DFT results

| Crystal | Symmetry | Theory | Atomic volume [Å3/atom] | experiment |
|---|---|---|---|---|
| Na2Al2Si3O10 | P-1 | DFT (r2SCAN) | 10.1 | Na2Al2Si3O10 (C2): volume 12.96 Å³/atom (diffraction) |
| RhCu2Be2 | P4/mmm | DFT (r2SCAN) | 10.4 | - |
| Mn3Fe6Ga3Ge2 | Pmm2 | DFT (r2SCAN) | 12.8 | - |
| La4NiC | Cmcm | DFT (r2SCAN) | 27.8 | - |
| Hf2N2Po | Immm | r²SCAN+rVV10 | 19.6 | - |
| RbBaPt4 | F-43m | r²SCAN+rVV10 | 20.5 | - |
| LaTeCl | Pmmn | r²SCAN+rVV10 | 37.2 | - |
| rhombohedral MgNbF6 | - | DFT (r2SCAN) | 14.7 | - |
| KPbBiF6 | Cmcm | r²SCANh | 16.6 | - |
| Y2O2S | Amm2 | DFT (r2SCAN) | 17.7 | - |
| YAlO3 | R-3c | DFT (r2SCAN) | 10.1 | YAlO3 (P63/mmc): volume 12.34 Å³/atom (diffraction) |
| Tl4UO5 | I4/m | DFT (r2SCAN) | 19.7 | - |